Crystal, Space group, Case, measured, Theory, Result
NiSe2, P-3m1, "2D form, 2L", -, r2SCAN+D3(BJ), computed band gap 0.00 eV
Ca2LaAl9, R-3m, "Ba_La center, substituted fraction x = 1/4", -, r2SCAN+SOC, electronic density of states near the Fermi level (within about 0.4 eV) 0.418 states/eV per atom
CuAl2-type Ta2Ni, -, -, volume = 15.55 Å³/atom (diffraction), HSE06, mean atomic volume 15.4 Å³/atom
AgZnInSe3, Cm, "Pb_In center, substituted fraction x = 1/6", -, HSE06, computed maximum bandgap in the neighbourhood of the Fermi energy 0.799 eV; computed energy gap between occupied and unoccupied states 0.000 eV